DFT results

Compound, Symmetry, System, experiment, Functional, Remark, Result
CeGaO3, No. 62, "(001) surface plane, t_film = 5.4 Å", -, PBEsol, -, calculated band gap E_g 0.00 eV
Y2InSn2, No. 127, "(100) surface plane, t_film = 15.4 Å", -, LDA, doubtful, mean density of states in a window of roughly ±0.2 eV centred on E_F 0.522 states/eV per atom
CaY2In9, No. 123, "O_i (q = 0), 24-atom host supercell, chemical potentials taken from the elemental phases", -, r2SCAN, -, defect formation enthalpy ΔH_f -2.69 eV
RaCa2As2, No. 164, "(11-20) surface plane, t_film = 7.3 Å", -, PBEsol, -, electron affinity χ 2.95 eV
ordered Ba0.5Ca0.5O, No. 123, -, -, rigid-ion Morse (force field), -, Debye temperature from elastic constants 354.7 K
Ti6Al2N, No. 164, "Ge_Al, 1 in every 6 substituted", -, HISS, "doubtful: the cells may differ in a second way, such as a distortion that only some of them made, so their differences needn't come from the stated change", mean density of states in a window of roughly ±0.4 eV centred on E_F 0.527 states/eV per atom
ordered SrHf0.75Ti0.25O3, No. 2, "As_O (site 5 of 6), 1 in every 24 substituted", -, PBEsol, -, net μ_spin per cell 1 Bohr magnetons; largest local magnetic moment (spin contribution) 0.403 Bohr magnetons
Mg4AuSn, No. 166, "Au_i (q = 0), 24-atom host supercell, chemical potentials taken from the elemental phases", -, PBEsol, -, defect formation enthalpy ΔH_f -0.88 eV
CuAl2-type Cr2B, -, "Ti_Cr, 1 in every 16 substituted", -, r²SCAN+rVV10, -, mean density of states in a window of roughly ±0.4 eV centred on E_F 0.729 states/eV per atom
In6GaBi, No. 123, -, -, LDA, -, mean density of states in a window of roughly ±0.4 eV centred on E_F 0.447 states/eV per atom
Ta5V5Ge6, No. 38, "Sn_Ge (site 2 of 4), 1 in every 12 substituted", -, SevenNet-0 (machine-learned potential), -, ΔE_sub 1.41 eV
Ta3Mo4, No. 166, "(0001) surface plane, t_film = 13.0 Å", -, r2SCAN, -, electron work function 3.91 eV
SrFeO2Cl, C2/m, -, -, CHGNet 0.3.0 (machine-learned potential), not the ground state, average volume per atom 18.8 Å^3/atom
Rb2KVOF5, I4mm, "Na substituting for Rb, 1 in 6", -, PBEsol, -, net μ_spin per cell 3.001 Bohr magnetons; largest local magnetic moment (spin contribution) 0.996 Bohr magnetons
TiTaW2Mo4, No. 166, -, -, r2SCAN, -, mean density of states in a window of roughly ±0.4 eV centred on E_F 0.626 states/eV per atom
CdO, No. 140, "Cl_O, 1 in every 16 substituted", -, TM, doubtful: it includes the strain energy of another functional's geometry, ΔE_sub 0.95 eV
chalcopyrite ZnGeAs2, No. 122, "Ta_Ge, 1 in every 8 substituted", -, HSE06, doubtful: it includes the strain energy of another functional's geometry, ΔE_sub 1.17 eV
InB5N4As2, No. 8, "V_B (q = 0) (site 2 of 5), supercell of 36 atoms", -, PBEsol, -, mean density of states in a window of roughly ±0.4 eV centred on E_F 0.079 states/eV per atom
ordered Rb0.2K0.8F, No. 12, "(110) surface plane, t_film = 10.8 Å", -, HISS, -, electron affinity χ 0.75 eV
NaMoCl6, No. 148, -, -, PBEsol+DMFT, -, maximum PM-phase persistent d-shell moment 0.908 Bohr magnetons; highest instantaneous on-site magnetic moment of the d electrons 1.818 Bohr magnetons
CuAg3Cd2Si2Te8, No. 5, -, -, PBEsol, -, enthalpy of formation -0.12 eV/atom
ScPt3Al2, No. 194, "Sc_Al (q = 0), 48-atom host supercell, chemical potentials taken from the elemental phases", -, r2SCAN, -, defect formation enthalpy ΔH_f 0.13 eV
AgInS2, No. 33, "(100) surface plane, t_film = 3.5 Å", "bulk AgInS2 (Pna21): band gap = 1.98 eV (300 K, polarized electroreflectance)", HSE06, -, calculated minimum vertical band gap 3.129 eV
BaPtAuBi2, No. 11, "(010) surface plane, t_film = 9.8 Å", -, r2SCAN, -, mean density of states in a window of roughly ±0.2 eV centred on E_F 0.390 states/eV per atom
Ti3In, Pm-3m, -, -, r2SCAN, -, mean density of states in a window of roughly ±0.2 eV centred on E_F 1.014 states/eV per atom
CaCrF5, C2/m, "Ni substituting for Cr (site 1 of 2), 1 in 4", -, WC, -, calculated largest eigenvalue gap in the neighborhood of the Fermi level 0.858 eV
Ba4Al3InSn4H4, P3m1, -, -, HSE06, -, mixing energy relative to BaInSnH and BaAlSnH in the P3m1 structure 1.041 meV/atom
Ge2Bi2S5, P-3m1, "sheet, 1 layer", -, r²SCAN+rVV10, -, average distance from each atom to its closest neighbor 2.710 Å; thickness between the outermost atoms 12.86 Å; lattice parameter a 3.919 Å
AcAt3, No. 176, "(0001) surface plane, t_film = 12.3 Å", -, PBEsol, -, electron affinity χ 3.17 eV
Cu2ZnSnSeSTe2, Cm, -, -, PBEsol, -, calculated band gap E_g 0.00 eV
TaPtAl, No. 216, "Al_Pt (q = 0), 24-atom host supercell, chemical potentials taken from the elemental phases", -, r2SCAN, -, defect formation enthalpy ΔH_f 5.38 eV
ordered Cd0.8Hg0.2S0.8Te0.2, No. 8, "(010) surface plane, t_film = 8.4 Å", -, HSE06, -, calculated band gap E_g 2.26 eV